| Compound | Symmetry | Case | Functional | Remark | Result | experiment |
|---|---|---|---|---|---|---|
| MgZnSiO4 | C2/m | neutral Mg vacancy defect (site 1 of 2), 28-atom supercell, referenced to the pure elements | r2SCAN+D3(BJ) | - | formation energy 9.0 eV | - |
| TiVMo6 | P4/mmm | Sn substituting for vanadium, 1 out of 4 | rev-vdW-DF2 | - | density of states within about 0.4 eV of the Fermi level 0.734 states/eV per atom | - |
| Ba3FeSb2O6(10-10) | P-3m1 | 15.0 Å slab | HSE06 | not the ground state; doubtful: it includes the strain energy of another functional's geometry | surface energy 0.4 J/m² | - |
| SrZrAs2O8 | C2/m | - | r2SCAN+rVV10 | doubtful | mean electron effective mass 1.00 electron masses | - |
| ZrPtSi2 | P21/m | neutral Si interstitial, 32-atom cell | HSE06 | - | density of states within about 0.4 eV of the Fermi level 0.248 states/eV per atom | - |
| Nb6Mo5Co | C2/m | neutral Mo vacancy defect (site 2 of 3), 24-atom supercell, referenced to the pure elements | PET-OMat-S (machine-learned potential) | - | formation energy 2.7 eV | - |
| ZrSeTe | C2/m | sheet, 2 layers | LDA | - | density of states within about 0.2 eV of the Fermi level 0.150 states/eV per atom | - |
| Ag3In2GaSe6 | C2 | neutral Se vacancy defect (site 3 of 6), 24-atom supercell, referenced to the pure elements | PBEsol | - | formation energy 2.2 eV | - |
| Cd3Zn4S7 | Cm | neutral Zn vacancy (site 4 of 4), 28-atom cell | r2SCAN | - | calculated widest gap near the Fermi level 2.029 eV; calculated gap between filled and empty levels 0.000 eV | - |
| Pt3Ni5(110) | P4/mmm | 7.5 Å slab | HSE06 | - | net magnetic moment 0.8 μB per atom | - |
| rhombohedral neodymium oxyfluoride | R-3m | - | PBEsol | - | volume 14 Å³ per atom | volume = 14.74 Å³/atom (diffraction) |
| Fe3Pt2Ni5 | P2/m | - | EAM (force field) | - | volume 11 Å³ per atom | - |